Cd2Hg4Se3Te3 in P3m1 was studied in Stillinger-Weber (force field), where its volume equals 30.8 Å³/atom.

Within PBEsol, Li2UTe3 in C2/m is found to have a volume of 26.7 Å³/atom.

Within PBEsol, Zn$_{6}$Te$_{5}$Se in C2/m, monoclinic is found to have a volume of 22.0 Å³/atom.

RhNiAgIn$_{3}$ in Amm2, orthorhombic was studied in r2SCAN, where its volume equals 17.1 Å³/atom.

Within PET-MAD-S 1.6 (machine-learned potential), In4Hf2SiO12 in P1 is found to have a volume of 11.7 Å³/atom.

CaTi$_{2}$In$_{4}$ in I4/mmm, tetragonal was studied in rev-vdW-DF2, where its volume equals 22.3 Å³/atom.

In the lab, HgO (Imm2) shows a volume of 16.13 Å³/atom (diffraction). mercury(II) oxide in Pm$\bar{3}$m, cubic was studied in WC, where its volume equals 13.2 Å³/atom.

Measurements on CF4 (C2/c) at ambient pressure find a volume of 13.32 Å³/atom (diffraction). alpha-tetrafluoromethane (P = 2 GPa) was studied in LDA, where its volume equals 10.1 Å³/atom.